First-principles data

Formula	Space group	Case	Theory	Result	experimental value
LaAt3	-	two-dimensional crystal	r²SCAN	E_vac − E_VBM 5.77 eV	-
SnNi8As2	P-1	-	DFT-LDA	density of states N(E) averaged over approximately EF ± 0.4 eV 0.730 states/eV per atom	-
AlCu2	I4_1/amd	(001) face, slab thickness = 22.2 Å	vdW-DF3-opt1	density of states N(E) averaged over approximately EF ± 0.2 eV 0.292 states/eV per atom	-
MoTiSr2O6	P4/mmm	-	r²SCAN	V/N 12.2 Å^3/atom	-
Y4N3	R-3m	(11-20) face, slab thickness = 8.6 Å	GGA-PBEsol	density of states N(E) averaged over approximately EF ± 0.2 eV 0.673 states/eV per atom	-
SiTeS	C2	-	rev-vdW-DF2	incompressibility 13 GPa	-
Nb3CN2	Cmc2_1	-	vdW-DF-cx	density of states N(E) averaged over approximately EF ± 0.4 eV 0.352 states/eV per atom	-
mitrofanovite Pt3Te4	-	-	r2SCAN+D3(BJ)	a 3.994 angstrom; unit-cell parameter c 35.78 angstrom	a = 3.988, c = 35.39 Å (diffraction)
SnP2O6F2	P-3	sheet, 1 layer	HSEsol	calculated smallest valence-to-conduction band gap at the same k-point 7.024 eV	-
SnZnPb2Se2Te2	P-1	-	r²SCAN	density ρ 7.284 g cm⁻³; mean nearest-neighbor separation 2.961 angstrom; a 8.616 angstrom; cell length b 8.643 angstrom; unit-cell parameter c 8.704 angstrom; mean interatomic distance between tin and its 6 nearest neighbouring atoms 3.036 angstrom	-
Zn2MgS3	P6_3mc	neutral V_Zn (site 2 of 2), 36-atom supercell	r²SCAN	total spin magnetic moment of the cell 2 Bohr magnetons; largest on-site spin moment 0.338 Bohr magnetons	-
Ti3Sn	-	(110) film, about 10 Å thick	GGA-PBEsol	a 4.692 angstrom; cell length b 5.921 angstrom; mean nearest-neighbor separation 2.700 angstrom; thickness between the outermost atoms 8.540 angstrom	-
Ti2SbS	R3m	neutral O interstitial, 52-atom cell, from the pure elements	r2SCAN+D3(BJ)-ATM	defect formation enthalpy ΔHf -1.90 eV	-
Al8Ru3Co3Pt2	I4/mmm	-	MVS	density of states N(E) averaged over approximately EF ± 0.4 eV 0.299 states/eV per atom	-
ordered In2S1.5Se1.5	C2	P_Se (site 2 of 2), 1 of 9 replaced	r²SCAN	calculated energy separation between the highest filled and lowest empty states 0.000 eV; calculated widest band gap in the vicinity of the Fermi level 0.202 eV	-
Pd3As	P1	neutral H_i, 32-atom supercell	HSE	density of states N(E) averaged over approximately EF ± 0.4 eV 0.298 states/eV per atom	-
alpha-Ga4GeO8	-	P_O (next to 1 Ga and 2 Ge), 1 of 24 replaced	CAM-B3LYP	calculated widest band gap in the vicinity of the Fermi level 5.058 eV; calculated energy separation between the highest filled and lowest empty states 5.058 eV; total spin magnetic moment of the cell 1 Bohr magnetons; largest on-site spin moment 0.462 Bohr magnetons	-
Zn4Ag2Cu2Li	Immm	-	SevenNet-0 (machine-learned potential)	V/N 14.7 Å^3/atom	-
Ni3Pt2Fe2	C2/m	(100) face, slab thickness = 8.1 Å	r²SCAN	density of states N(E) averaged over approximately EF ± 0.2 eV 0.812 states/eV per atom; spin polarization near EF -63.60 %; largest on-site spin moment 3.286 Bohr magnetons	-
Sc4PS4	I4/m	-	GGA-PBEsol	incompressibility 81 GPa	-
HfBa6O8	Fm-3m	-	DD-RSH-CAM	calculated widest band gap in the vicinity of the Fermi level 5.005 eV; calculated energy separation between the highest filled and lowest empty states 5.005 eV	-
Cu4Ag5	P31m	(10-10) face, slab thickness = 16.5 Å	r²SCAN	surface energy 1.13 J m-2	-
BiHgBaRb	F-43m	(110) face, slab thickness = 5.9 Å	GGA-PBEsol	E_vac − E_VBM 2.85 eV	-
Ir3Ge	I4/mcm	(101) surface, 8.8 Å film	optB86b-vdW	density of states N(E) averaged over approximately EF ± 0.2 eV 0.861 states/eV per atom	-